Calculations on a sheet of TaTe2 (+3% biaxial strain in its plane) with CHGNet 0.3.0 (machine-learned potential) yield a total energy per atom referenced to zero strain of 3.518 meV/atom and a mean in-plane 2D stress (positive = tensile) of 0.397 N/m. With DFT (r2SCAN), we obtain for ReSTe [P-6m2] (remark: doubtful: it includes the strain energy of another functional's geometry) a ΔH_f of 0.0 eV/atom. With DFT-PBEsol, we obtain for Cs2SnBr6 [Fm-3m] (on the lattice of Cs2SnI6) an average distance from each atom to its closest neighbor of 2.958 Å and an average distance from the Br site to its first coordination shell of 2.634 Å. Calculations on TiSiO4 [Cmmm] ((001)-plane biaxial strain: +3%, cell clamped out of plane) with B3LYP yield a computed minimum direct energy gap of 3.004 eV. With DFT-PBE, we obtain for CdHg3STe3 [Pmm2] a theoretical density of 6.877 g/cm^3, an average distance from each atom to its closest neighbor of 2.741 Å, a unit-cell edge length a of 4.591 Å, a unit-cell edge length b of 9.202 Å, a lattice parameter c of 6.454 Å and an average distance from the Hg site to its 4 nearest neighbors of 2.800 Å. With DFT-PBE, we obtain for KLiTa2O6 [R32] (at 1.5 GPa) a volume per atom of 12 A^3/atom. With DFT-PBEsol, we obtain for a sheet of BiSbSeTe2 a unit-cell edge length a of 4.212 Å, a unit-cell edge length b of 7.308 Å, an average distance from each atom to its closest neighbor of 2.984 Å and a z_max − z_min of the atomic positions of 7.155 Å. With rSCAN, we obtain for Na2GaAlO4 [C2/m] a ΔH_f of -2.5 eV/atom. Calculations on fluorite-type MgF2 with hybrid DFT (HSE06) yield a computed energy band gap of 8.4 eV. Experimentally, MgF2 (P42/mnm) has a band gap of 12.4 eV (reflectance). With DFT-PBE, we obtain for BaGaGeH [P3m1] (+4.5% biaxial strain in the (11-20) plane) a lowest optical phonon frequency at Γ (imaginary shown as negative) of 76.87 1/cm. With PET-OMAD-S (machine-learned potential), we obtain for In3Sn [Cmmm] (ε_biax = -0.75% in the (010) plane) (remark: doubtful: it relaxed to a cell whose proportions differ from the given one's by over 8%; without LO-TO splitting) a highest-frequency Γ mode without LO–TO splitting of 111 1/cm. Calculations on ZnSiSb2 [P4/mmm] with DFT (r2SCAN) (remark: doubtful: it includes the strain energy of another functional's geometry) yield a ΔH_f of 0.5 eV/atom.